Simulation summary

* tetragonal Sc2Pd2Pb (P4/mbm, tetragonal), +3% biaxial strain parallel to (110): r²SCAN-L density of states within about 0.2 eV of the Fermi energy 0.592 states/eV per atom
* rhombohedral CdMn3Se2Te2 (R3m, rhombohedral), fixed CdZn3Se2Te2 cell: TASK largest local spin magnetic moment μ_spin 4.555 μB
* layered lithium niobite, under uniaxial strain of +1.5% in the [1-100] direction: HSE06 hybrid DFT volume per atom 10 Å³ per atom [lab value: unstrained LiNbO2 (P63/mmc): volume 9.66 Å³/atom (diffraction)]
* 2Ha-tantalum diselenide: r2SCAN meta-GGA density of states within about 0.2 eV of the Fermi energy 0.782 states/eV per atom